Simulation summary

Crystal & Symmetry & Case & Theory & Remark & Result & experiment \\
\hline
scheelite-type barium molybdate & I4$_1$/a, tetragonal & +2.4% uniaxial strain along [100] & DFT-r2SCAN & without LO-TO splitting & ω$_{max}$(Γ) 906 cm⁻¹ & unstrained BaMoO4 (I41/a): highest zone-centre phonon = 892 cm⁻¹ (spontaneous Raman) \\
LaPt$_2$Al & R$\bar{3}$m, rhombohedral & - & r²SCAN+SOC & - & average volume per atom 20.9 Å3/atom & - \\
CsCdTlCl$_6$ & P312, trigonal & -1.5% biaxial strain in the (0001) plane & DFT-r2SCAN & - & a-axis length 6.703 Å; cell parameter along the c axis 7.996 Å; mass density 3.536 g cm⁻³; mean nearest-neighbour (NN) spacing 2.708 Å; minimum distance from Cs to its nearest neighbors 3.484 Å; longest Cs–X distance (X = first-shell neighbor) 3.484 Å & - \\
NiCuGa2 & I-4m2 & - & SCAN & - & calculated bandgap 0.00 eV & - \\